Calculated properties

NiMnY<sub>2</sub>O<sub>6</sub> (C2/m, #12) by r2SCAN meta-GGA -> largest local magnetic moment (spin contribution) 2.757 μB [experiment: NiMnY2O6 (P21/c): ordered moment = 3.12 μB (for Mn, 10 K, neutron powder diffraction)]
SnSSe (C2/c, #15), two-dimensional crystal, thickness of 3 layers by HSE06+D3 -> average nearest-neighbor distance ⟨d<sub>NN</sub>⟩ 2.598 Å, vertical distance between the top and bottom atoms 15.72 Å, mean interlayer spacing ⟨d⟩ 6.272 Å
Sc<sub>2</sub>Se<sub>3</sub> (R-3m, #166), Br<sub>Se</sub> (6-fold site), 1 of 21 replaced by r²SCAN+D3(BJ) -> lattice parameter a 3.852 Å, cell parameter along the c axis 28.09 Å, average of the 6 shortest interatomic distances from the doping site 2.974 Å, volumetric strain based on volume per atom 0.362 %
CdI<sub>2</sub> (R-3m, #166), two-dimensional crystal, thickness of 2 layers by DFT-LDA -> conduction-band effective mass 0.43 m₀